Calculated properties

Within optB88-vdW, nickeline (NiAs) (space group No. 194) (uniaxially strained by -0.75% along [0001]) is found to have an atomic volume of 14.8 Å3/atom. Experiment gives unstrained NiAs (P63/mmc) a volume of 14.07 Å³/atom (diffraction).
Within DFT-PBEsol, rock-salt CaS (space group Fm-3m) (at 1 GPa) is found to have an atomic volume of 22.1 Å3/atom. In the lab, CaS (Fm-3m) at ambient pressure shows a volume of 23.03 Å³/atom (diffraction).
Cd₂SSe (space group No. 115) was studied in MACE-MPA-0 (machine-learned potential), where its atomic volume equals 28.2 Å3/atom.
Within PET-OMat-S (machine-learned potential), WMoN2 (space group P3m1) is found to have an atomic volume of 11.9 Å3/atom.
rock-salt NbC (space group No. 225) (ε_biax = +1.6% in the (111) plane) was studied in PET-OMat-S (machine-learned potential), where its atomic volume equals 11.6 Å3/atom. Experiment gives unstrained NbC (Fm-3m) a volume of 11.16 Å³/atom (diffraction).
Within DFT (LDA), ZrVC₂ (space group No. 123) is found to have an atomic volume of 10.6 Å3/atom.
Within PET-MAD-S 1.6 (machine-learned potential), NbAl2 (space group P6/mmm) is found to have an atomic volume of 16.1 Å3/atom.
NbVC₂ (space group No. 187) was studied in optB88-vdW, where its atomic volume equals 12.1 Å3/atom.
LaPdPb₂ (space group No. 123) was studied in DFT (LDA), where its atomic volume equals 24.4 Å3/atom.
Within DFT-PBE, TaTiGe₂Si₂ (space group No. 22) is found to have an atomic volume of 15.4 Å3/atom.
body-centered tetragonal In (uniaxially strained by +1.2% along [100]) was studied in MACE-MPA-0 (machine-learned potential), where its atomic volume equals 27.2 Å3/atom. Experiment gives unstrained In (I4/mmm) a volume of 26.02 Å³/atom (diffraction).
matlockite-type BaFCl (space group P4/nmm) (at 1.5 GPa) was studied in PET-OMAD-S (machine-learned potential), where its atomic volume equals 22.0 Å3/atom. When BaFCl (P4/nmm) at ambient pressure is measured, the volume is 23.25 Å³/atom (diffraction).
Co₂ZrSi₂ (space group No. 139) (pressure: 10 GPa) was studied in DFT-PBEsol, where its atomic volume equals 12.6 Å3/atom.
bcc Sn (space group No. 229) was studied in PBE+D3(BJ), where its atomic volume equals 26.2 Å3/atom. When Sn (I41/amd) is measured, the volume is 27.05 Å³/atom (diffraction).
GeSiC₂ (space group No. 115) was studied in PET-OMAD-S (machine-learned potential), where its atomic volume equals 11.1 Å3/atom.
2H delafossite AgAlO₂ was studied in DFT-PBEsol, where its atomic volume equals 11.0 Å3/atom. Measurements on AgAlO2 (P63/mmc) find a volume of 11.09 Å³/atom (diffraction).